Calculations on BaRhAsO6 (space group P312) with LDA+SOC yield a highest spin magnetic moment among all atomic sites of 0.005 μB.
With r2SCAN, we obtain for MgVO3 (space group Cmcm) (-2% uniaxial strain along [001]) a highest spin magnetic moment among all atomic sites of 0.788 μB, an energy difference ΔE with respect to the unstrained lattice of 3.681 meV atom⁻¹ and a uniaxial stress (tension positive) of -4.258 GPa.
With HSE06, we obtain for RbCrS2 (space group R3m) (+2% biaxial strain in the (10-10) plane, other dimensions held) a highest spin magnetic moment among all atomic sites of 3.078 μB, an energy difference ΔE with respect to the unstrained lattice of 7.344 meV atom⁻¹ and a direction-averaged in-plane stress σip (positive for tension) of 2.594 GPa.
Calculations on stannite copper manganese tin sulfide (space group I-42m, No. 121) with r2SCAN+rVV10 yield a highest spin magnetic moment among all atomic sites of 4.281 μB. As measured, Cu2MnSnS4 (I-42m) has an ordered moment of 4.28 μB (for Mn, at 2 K, by neutron diffraction, on a single crystal).
Calculations on NiSnF6 (space group R-3, No. 148) (uniaxial strain ∥ [0001]: -2%) with vdW-DF-C09 (remark: doubtful: it relaxed to a cell whose proportions differ from the given one's by over 8%) yield a highest spin magnetic moment among all atomic sites of 1.661 μB, an energy difference ΔE with respect to the unstrained lattice of 0.875 meV atom⁻¹ and a uniaxial stress (tension positive) of -1.144 GPa.
Calculations on CoPb2I6 (space group C2/m, No. 12) with LDA yield a highest spin magnetic moment among all atomic sites of 1.949 μB.
With HSE06, we obtain for ordered Na0.5Li0.5NiO2 (space group P-1, No. 2) a highest spin magnetic moment among all atomic sites of 0.906 μB and an enthalpy of mixing ΔH_mix from the P21/c end members NaNiO2 and LiNiO2 of 19.14 meV atom⁻¹.
Calculations on CoPtF6 (space group R-3, No. 148) (biaxial ε∥ = +0.8%, (10-10) plane) with PBEsol yield a highest spin magnetic moment among all atomic sites of 2.588 μB, an energy difference ΔE with respect to the unstrained lattice of 0.415 meV atom⁻¹ and a direction-averaged in-plane stress σip (positive for tension) of 0.677 GPa.